MnCoPt$_6$Ni$_6$ [Cm, No. 8] was studied in PBEsol, where its volume equals 12.9 Å³ per atom.

Ag2CdSnSe2Te2 [C2] was studied in PBEsol, where its shear modulus (Hill average) equals 13.34 GPa, its Young's modulus (Hill average) equals 36.59 GPa, its Poisson's ratio (Hill average) equals 0.372, its longitudinal speed of sound in a polycrystal equals 3.309 km/s, its transverse speed of sound in a polycrystal equals 1.494 km/s and its elastic Debye temperature equals 161.7 K.

Within PBEsol, NaCaCoH$_6$ [F-43m, No. 216] is found to have a bulk modulus of 47 GPa.

La$_4$NiAg$_2$Ga [R-3m, No. 166] was studied in PBEsol, where its formation energy equals -0.30 eV per atom.

Within TASK, TaPt2S4Te2 [C2/m] (remark: doubtful: a missing or small moment may come from starting with too little spin, or none) is found to have a density of states within about 0.2 eV of the Fermi level of 0.508 states/eV per atom.

ordered Ga$_{0.2}$Al$_{0.8}$As$_{0.8}$Sb$_{0.2}$ [Imm2, No. 44] (+1.5% equibiaxial strain in (001)) was studied in HSE06, where its computed smallest direct gap equals 1.612 eV, its energy relative to the unstrained cell equals 3.667 meV/atom and its mean in-plane stress, positive in tension equals 1.790 GPa.

GaIn3As2Sb2 [Pm] was studied in r²SCAN+rVV10, where its mean distance from the As site to its 4 nearest neighbours equals 2.614 Å.

Nb$_2$MnPd$_9$ [P4/mmm, No. 123] was studied in PBEsol, where its bulk modulus equals 206 GPa.

MnRu$_2$Ga [R-3m, No. 166] (-0.75% equibiaxial strain in (10-10)) was studied in PBEsol, where its computed band gap equals 0.00 eV.

Within PBEsol, zinc silicate [I-42d, No. 122] (uniaxial [001] strain of -3%) (remark: doubtful) is found to have a hole mass (harmonic mean over directions) of 2.696 m_e.

Within mBEEF, cubic diamond (carbon) is found to have a computed smallest direct gap of 6.073 eV. In experiments on it, the smallest direct gap is 7.4 eV (diamond, 300 K).

Within GW (G0W0 from HSE06), C$_8$H$_6$F$_3$NO [P-1, No. 2] is found to have a computed smallest direct gap of 6.543 eV.

In$_2$PdAu$_3$Sn$_3$ [P3m1, No. 156] was studied in r²SCAN, where its density of states within about 0.2 eV of the Fermi level equals 0.338 states/eV per atom.

RbKNaCuF$_6$ [F-43m, No. 216] was studied in LAK, where its net magnetic moment equals 0.20 μB per atom.

La$_2$HfN$_2$S$_2$ [I4/mmm, No. 139] was studied in B3PW91, where its computed smallest direct gap equals 2.186 eV.

LaPdSi2 [Cmcm] (+1.5% biaxial strain in the (001) plane) was studied in r²SCAN, where its longest distance from Si to its first shell of neighbours equals 2.503 Å and its strain normal to the (001) plane equals -1.301 %.

Within r²SCAN, BaCo2Ge [P63/mmc] (at 6 GPa) (remark: doubtful) is found to have an orbital moment of the most magnetic element of 0.051 μB.

NiVO$_4$ [C2/m, No. 12] (+3% [010] uniaxial strain, lateral dimensions fixed) was studied in r²SCAN, where its density of states within about 0.4 eV of the Fermi level equals 0.198 states/eV per atom, its spin polarisation near the Fermi level equals 90.61 %, its largest spin moment on one atom equals 0.944 μB, its energy relative to the unstrained cell equals 9.206 meV/atom and its uniaxial stress, positive in tension equals 8.655 GPa.

Li$_2$InNiF$_8$ [Cmmm, No. 65] (under 3 GPa) was studied in HSE06, where its longest distance from Ni to its first shell of neighbours equals 1.922 Å and its change in volume equals -4.291 %.

Pb3Te2Br2 [C2/m] was studied in PBEsol, where its mean distance from the Te site to its 5 nearest neighbours equals 3.166 Å.

Within r²SCAN+D4, C$_{30}$H$_{36}$Br$_2$N$_2$O$_4$ [P-1, No. 2] is found to have a volume of 9.3 Å³ per atom. Experimentally, C30H36Br2N2O4 (P-1) has a volume of 9.52 Å³/atom (153 K, diffraction).

SrMg3PbN4 [P1] (Cm-type order, 36% pairs of dissimilar atoms) was studied in PET-MAD-S 1.6+D3(BJ) (machine-learned potential) (remark: doubtful: a label or description may not fit the structure that was computed), where its energy relative to the Cm order with 46% unlike pairs equals -1.149 meV/atom.

Within PET-OMat-S (machine-learned potential), Y2IrPd3 [R-3m] (remark: without LO-TO splitting) is found to have a highest zone-center phonon frequency of 261 cm⁻¹.

CrPt$_2$ [Immm, No. 71] was studied in PBEsol (remark: not the ground state; doubtful), where its formation energy equals -0.21 eV per atom.

FeCoPtNi [Pmmm, No. 47] ((001) in-plane biaxial strain of +1%, no out-of-plane cell relaxation) was studied in PBEsol, where its mean distance to the nearest neighbour equals 2.568 Å, its shortest distance from Fe to its first shell of neighbours equals 2.568 Å and its longest distance from Fe to its first shell of neighbours equals 2.591 Å.

Within PET-OMAD-S (machine-learned potential), Ca$_2$LaAuSe$_4$ [Cmmm, No. 65] is found to have a volume of 25.4 Å³ per atom.

Pb6Mg2TeSSe6 [I4mm] was studied in r²SCAN, where its hole mass (harmonic mean over directions) equals 0.119 m_e.

ordered ZrSnS$_{2.5}$Se$_{1.5}$ [P3m1, No. 156] was studied in rev-vdW-DF2, where its mean electron effective mass equals 0.50 electron masses.

HfVCr2N2 [Amm2] was studied in LDA, where its net magnetic moment equals 0.08 μB per atom.

Within PBEsol, Ir$_4$Mn [C2/m, No. 12] (under 8 GPa) is found to have a computed band gap of 0.00 eV.

YZnAl [P6$_3$/mmc, No. 194] (-3.6% equibiaxial strain in (0001)) was studied in MS2 (remark: doubtful: the average over energy may be far from the value at the Fermi level itself, and can even change the other way), where its density of states within about 0.2 eV of the Fermi level equals 0.578 states/eV per atom.

Within PBEsol, CsSe3 [P-1] is found to have a mean electron effective mass of 0.92 electron masses.